GW (G₀W₀@PBE) gives PbTaNO2 (P4/mmm, tetragonal) (cell parameters taken from BaTaNO2) a calculated band gap of 1.12 eV.
r²SCAN+D3(BJ) gives S2As2O9 (P21/c, monoclinic) (at p = 2 GPa) a calculated band gap of 4.92 eV.
DFT-LDA gives vacancy-ordered double perovskite Rb2SeBr6 (Fm-3m, cubic) (uniaxial strain ∥ [111]: +2.4%) a calculated band gap of 1.76 eV.
LAK gives Cu4Al3Sn3 (P3m1, trigonal) a calculated band gap of 0.00 eV.
r2SCAN meta-GGA gives Nb3GeN (Cmcm) (on the lattice of V3GeN) a calculated band gap of 0.00 eV.
HSE06 hybrid DFT predicts that Ti4CoNiAl5 (Pm, monoclinic) (biaxially strained by -3% in the (010) plane) has a calculated band gap of 0.00 eV.
r²SCAN+rVV10 gives BiBr2I (P63/mmc, hexagonal) a calculated band gap of 0.00 eV.
DFT-LDA predicts that TiVNiSi3 (Amm2, orthorhombic) (cell parameters taken from TiNbNiSi3) has a calculated band gap of 0.00 eV.
HSE06+D3 predicts that TiPtS4 (P-3m1, trigonal) has a calculated band gap of 0.88 eV.
rMGGAC gives MgCdS2 (Pmc21) a calculated band gap of 3.35 eV.
HSE06 hybrid DFT predicts that CdSr2RhO5 (Immm, orthorhombic) (biaxially strained by -1.5% in the (001) plane) has a calculated band gap of 0.00 eV.
Experimentally, ZrO2 (phase not stated) has a band gap of 5.8 eV. DFT (PBEsol) predicts that ZrO2 (zirconium oxide) (C2/m, monoclinic) has a calculated band gap of 4.42 eV.
As measured, unstrained MgGeO3 (Pbca) has an optical gap of 5.68 eV (polycrystal, 295 K, diffuse reflectance). DD-RSH-CAM gives ilmenite-type magnesium metagermanate (-1.5% strain along [1-100], no Poisson relaxation) a calculated band gap of 8.01 eV.
PBEsol+DMFT predicts that Mn2FeAs (F-43m, cubic) (+1% strain along [111], no Poisson relaxation) has a calculated band gap of 0.00 eV.
HSE12s gives LiCd3Ta2Pd18 (I4mm, tetragonal) a calculated band gap of 0.00 eV.
DD-r²SCANH gives C12O12Ru4S4 (I-43m, cubic) a calculated band gap of 4.67 eV.